First-principles data

* Hf3Se (space group Cmcm): r2SCAN+rVV10 mean atomic volume 19.8 Å^3/atom
* ScTl3 (space group Pm-3m): r2SCAN mean atomic volume 24.9 Å^3/atom
* V4Ga2N (space group I41/amd): r2SCAN mean atomic volume 12.7 Å^3/atom
* MnCo2Ni8 (space group C2/m): r2SCAN mean atomic volume 10.8 Å^3/atom
* Rb16Fe15PdF48 (space group Fmmm): r2SCAN+U mean atomic volume 14.7 Å^3/atom
* Ag8GaRh7S16 (space group C2/m): r2SCANh mean atomic volume 19.3 Å^3/atom
* CoNi7Si8 (space group P-1): r2SCAN+rVV10 mean atomic volume 11.8 Å^3/atom
* alpha-FeSO4: r2SCAN+U mean atomic volume 11.6 Å^3/atom [expt.: FeSO4 (Pnma): volume 11.81 Å³/atom (293 K, diffraction)]